Computed values

Q: What does HSE give for rhombohedral Mg4P2Te (space group #160)?
A: The calculated minimum vertical gap between the valence and conduction bands is 1.78 eV, the calculated density is 2.92 g cm⁻³ and the formation energy ΔEcp relative to the most competing phases is 93 meV per atom.

Q: What does r²SCAN+rVV10 give for tetragonal GdZnBr5 (space group #85)?
A: The calculated minimum vertical gap between the valence and conduction bands is 3.07 eV.

As measured, ZrIrSb (F-43m) has a smallest direct gap of 1.9 eV (powder, diffuse reflectance).
Task: estimate the GGA-PBE result for cubic ZrIrSb (space group #216).
Answer: calculated minimum vertical gap between the valence and conduction bands 1.55 eV

Task: estimate the r²SCAN+U result for Fe3CrO6 (space group Cm).
Answer: calculated minimum vertical gap between the valence and conduction bands 1.25 eV

Task: estimate the HSE result for Se2S (space group C2).
Answer: calculated minimum vertical gap between the valence and conduction bands 2.25 eV

Task: estimate the HSE result for cubic BiRhSe (space group #198).
Answer: calculated minimum vertical gap between the valence and conduction bands 1.03 eV

Task: estimate the HSE result for orthorhombic CsTaB2O6 (space group #31).
Answer: calculated minimum vertical gap between the valence and conduction bands 5.27 eV

Q: What does r²SCAN give for Ba3Nb4O13 (space group I4/mmm)?
A: The calculated minimum vertical gap between the valence and conduction bands is 1.20 eV.